DFT results

cubic Zn₂₃Sc₆Si (space group Fm-3m, no. 225) by DFT-r2SCAN → d_NN(Zn–Zn) 2.51 Å, closest Sc–Si contact distance 2.61 Å
tetragonal GaIrNiHf (space group I-4m2, no. 119) by DFT-r2SCAN → absorption cross section per unit volume of a small sphere in water from 400 to 700 nm 12 μm²/μm³, absorption cross section per unit volume of a small sphere in water from 700 to 1350 nm 3.3 μm²/μm³
trigonal Sn₂Cu₂ScLa (space group P-3m1, no. 164) by DFT-r2SCAN → Drude plasma frequency 2.68 eV, v_F,rms 4.10 ×10⁵ m/s, ρ_0 × λ 31.2 ×10⁻¹⁶ Ω m², lowest Drude plasma frequency 1.79 eV, largest intraband plasma frequency 3.03 eV, ρλ product along the best axis 25.9 ×10⁻¹⁶ Ω m²
tetragonal OsCoKP₂ (space group I-4m2, no. 119) by DFT-r2SCAN → imaginary part of the dielectric constant due to interband transitions at 0.5 eV 12, imaginary part of the dielectric constant due to interband transitions at 0.75 eV 3.7, imaginary part of the dielectric constant due to interband transitions at 1 eV 4.7, imaginary part of the dielectric constant due to interband transitions at 1.25 eV 7.9, imaginary part of the dielectric constant due to interband transitions at 1.5 eV 10, imaginary part of the dielectric constant due to interband transitions at 2 eV 14
monoclinic La₄AsPSe₂ (space group P2/m, no. 10) by r²SCAN+rVV10 → La-5d N(E_F) per eV per La atom 0.60, La-4f N(E_F) per eV per La atom 0.10, As-4s N(E_F) per eV per As atom 0.001, As-4p N(E_F) per eV per As atom 0.070, P-3p N(E_F) per eV per P atom 0.059, Se-4p N(E_F) per eV per Se atom 0.062
monoclinic FeICl₅ (space group C2/c, no. 15) by r²SCAN+U+rVV10 shifted to the HSE06 gap → refractive index at 589 nm for light polarized at 7° to a 2.05, refractive index n_b at 589 nm 2.47, n(589 nm) nearly ⊥ ab 3.95
triclinic C₄H₆N₄O₄ (space group P-1, no. 2) by r²SCAN+rVV10 shifted to the HSE06 gap → refractive index at 589 nm for light polarized at 53° to a 1.48, refractive index for 589 nm light polarised at an angle of 29° to the b-axis 1.84, refractive index at 589 nm for light polarized at 43° to a 2.11
tetragonal SnZnTl₂S₄ (space group I-42m, no. 121) by DFT-HSE06 → theoretical VBM–CBM gap 1.27 eV
CaPb2I6 (space group R-3m) by r²SCAN+rVV10 shifted to the HSE06 gap → lowest photon energy with direct absorption coefficient α_dir ≥ 1 μm⁻¹ 3.40 eV, theoretical absorption onset relative to the band gap 0.30 eV, lowest photon energy with direct absorption coefficient α_dir ≥ 10 μm⁻¹ 3.88 eV, absorption coefficient at 589 nm from direct transitions 0.00 per μm, photovoltaic efficiency limit of a 0.5 μm film from direct optical transitions 2.2 %
orthorhombic PaMnAgS₄ (space group Imma, no. 74) by DFT-r2SCAN → energy above hull (E_hull) 0.0 meV atom⁻¹, cohesive energy E_c 4.72 eV atom⁻¹, calculated density 5.45 g/cm3, ΔH_f (incl. SOC) -1.255 eV atom⁻¹
Co2NiInN (space group P4/mmm) by DFT-r2SCAN → mean atomic volume 11.2 Å³/atom
orthorhombic YbBr₂ (space group Pnnm, no. 58) by r²SCAN+rVV10 → mean atomic volume 31.7 Å³/atom [expt.: volume 33.46 Å³/atom (diffraction)]